We ran HSE on Li3La3Bi4 (I-43d) and found that its calculated band gap is 0.58 eV.
When Y3C2Cl (P-3m1) is calculated with r²SCAN, the enthalpy of formation is -1.09 eV atom⁻¹.
When RbKCrCl4 (P21) is calculated with r2SCAN+rVV10, the ρ is 2.67 g/cm^3 and the cohesive energy (E_coh) is 3.47 eV atom⁻¹.
When Ni4BeSi (P4/mmm) is calculated with r²SCAN, the bulk modulus B is 225 GPa.
When Ba2SbI (R-3m) is calculated with HSE, the calculated minimum direct energy gap is 1.60 eV.
We ran GGA-PBE on ScNi4Sn (F-43m) and found that its mean atomic volume is 13.8 Å3/atom. In the lab, ScNi4Sn (F-43m) shows a volume of 13.67 Å³/atom (diffraction).
We ran GGA-PBE on KNaMgTe2 (Ima2) and found that its bulk modulus B is 17 GPa.
We ran r2SCAN+U on Pb2FeReO6 (P4/mmm) and found that its enthalpy of formation is -1.52 eV atom⁻¹.
We ran PBE against the same structure on LiLuO2 (P21/c) (compare: structure) and found that its ΔE_PBE relative to the trial's reported lower-energy structure is 59 meV per atom.
We ran r2SCAN+rVV10 on Rb4N5(N3)I2 (Pmm2) and found that its enthalpy of formation is -0.54 eV atom⁻¹.
When CsRbFe2O4 (I-4) is calculated with r²SCAN, the enthalpy of formation is -1.78 eV atom⁻¹.
When Li5GeN3 (C2221) is calculated with r²SCAN, the net magnetic moment μ is 0.00 μB per atom.
When Sc2TiRh5Al2 (R-3m) is calculated with r²SCAN, the ρ is 7.92 g/cm^3, the energy above the lowest-energy combination of other phases is 16 meV per atom, the cohesive energy (E_coh) is 5.81 eV atom⁻¹ and the DOS at E_F is 0.44 per eV per atom.
We ran r2SCAN+rVV10 on Na3I6Br (C2/m) (no spin) and found that its calculated minimum direct energy gap is 1.71 eV.
We ran r2SCAN+U on MnCrGeO6 (Pnc2) and found that its enthalpy of formation is -1.89 eV atom⁻¹.
When ferrous orthotitanate (Fe2TiO4) (C2/m) is calculated with r2SCAN+U, the mean atomic volume is 11.4 Å3/atom. In experiments on Fe2TiO4 (Fd-3m), the volume is 11.14 Å³/atom (diffraction).